Simulation summary

LAK gives Cd2GeO4 (No. 139) a computed direct band gap of 2.260 eV. PBEsol+DMFT gives Rh (Fm-3m) a largest local d moment surviving at long times in the paramagnet of 0.129 μ_B, a largest instantaneous d-electron local moment of 1.327 μ_B and a quasiparticle mass enhancement 1/Z of 1.223. HSE06+D3 gives C7H7BrN2S (No. 2) an atomic volume of 12 Å^3/atom. Experimentally, it has a volume of 11.90 Å³/atom (100 K, diffraction). vdW-DF2 gives AmBi (No. 166) a magnetic moment per atom of 0.0 μB per atom. r²SCAN predicts that NbW3Mo (No. 42) (uniaxial strain ∥ [010]: +1%) (remark: doubtful) has a strain energy of 1.430 meV/atom. HSE gives FeCoPd4Si10 (C2/m) an electronic DOS in a window of about ±0.4 eV centered on the Fermi energy of 0.292 states/eV per atom, a DOS spin polarization near EF of 17.48 % and a maximum local spin moment of 2.289 μ_B. DFT-LDA gives Ti2Co4InAl (No. 123) a magnetic moment per atom of 0.1 μB per atom. MACE-MPA-0 (machine-learned potential) gives RuPd5 (No. 12) (uniaxial strain ∥ [100]: +0.8%) a strain energy of 0.513 meV/atom and a longitudinal stress in uniaxial tension (+) or compression (−) of 1.361 GPa. HSE predicts that BaF2 (No. 194) (at a pressure of 4 GPa) has a strong-absorption onset (α = 10 μm⁻¹) of 9.134 eV, a R(589 nm) of 5.376 %, a n(589 nm) of 1.604, an extinction coefficient at 589 nm of 0.000, a n(193 nm) of 1.713 and an extinction coefficient at 193 nm of 0.000. When BaF2 (Fm-3m) at ambient pressure is measured, the refractive index is 1.46 (infrared window material). SOGGA predicts that ScP (No. 187) has an atomic volume of 19 Å^3/atom. Experiment gives ScP (Fm-3m) a volume of 18.74 Å³/atom (diffraction). HSE gives UGeS (I4/mmm) an E_f of -1.4 eV/atom. MACE-MPA-0 (machine-learned potential) gives AuSi2 (Pbca) (+3% shear strain between [100] and [001]) a strain energy of -9.200 meV/atom and a tangential stress of 0.408 GPa. HSE gives PbCdSSe (Cm) a computed direct band gap of 1.823 eV. GGA-PBEsol predicts that Be3HgS4 (P-43m) has an atomic volume of 17 Å^3/atom. GGA-PBEsol gives Rb2TeCl4Br2 (I4/mmm) (+0.8% uniaxial strain along [110]) a computed direct band gap of 2.455 eV. SevenNet-0 (machine-learned potential) predicts that Ni3AgCuIn3 (No. 25) (remark: doubtful: it relaxed to a cell whose proportions differ from the given one's by over 8%) has an E_f of 0.0 eV/atom. GGA-PBEsol gives K4Li2AlGaP4 (No. 23) ((001)-plane biaxial strain: -1.5%) an average electron effective mass of 0.73 m_e. r²SCAN predicts that MgPbSnTe3 (No. 156) has a Debye temperature derived from elastic moduli of 203.2 K. HSE06+D3 predicts that C16H2Br2F10N4 (No. 2) (at a pressure of 6 GPa) has a unit cell dimension a of 4.519 angstrom, a unit cell dimension b of 8.229 angstrom, a length of lattice vector c of 9.569 angstrom, a crystallographic density Dx of 2.904 g/cm³, a ⟨dNN⟩ of 1.335 angstrom and a minimum distance from C to its nearest neighbors of 1.074 angstrom. Experiment gives C16H2Br2F10N4 (P-1) a = 4.959, b = 8.559, c = 10.259 Å (single crystal, 100 K, single-crystal X-ray diffraction, on the paper's own axes). HISS gives Mn3SnN (No. 63) (remark: doubtful: it relaxed to a cell whose proportions differ from the given one's by over 8%) a magnetic moment per atom of 2.6 μB per atom. Experiment gives Mn3SnN (perovskite, Pm-3m) a saturation moment per atom of 0.396 μB (ferromagnetic, per Mn atom). r²SCAN predicts that HfSn2ZrS8 (C2/m) has an orientationally averaged effective hole mass (harmonic average) of 0.734 m_e. HSE06+D3(BJ) gives TaWSSe3 (No. 164) (remark: without LO-TO splitting) a top zone-centre optical mode of 432 cm⁻¹. PET-OMat-S+D3(BJ) (machine-learned potential) gives C5H12Cl2N4OZn (No. 2) (at a pressure of 3 GPa) a lowest optical phonon frequency at Γ (imaginary shown as negative) of 59.01 cm⁻¹. r2SCAN+rVV10 predicts that HfZrPtCo (No. 216) has an electronic DOS in a window of about ±0.2 eV centered on the Fermi energy of 0.882 states/eV per atom, a Fermi velocity averaged over the Fermi surface of 3.382 10⁵ m/s, a DOS spin polarization near EF of -14.18 % and a maximum local spin moment of 1.648 μ_B.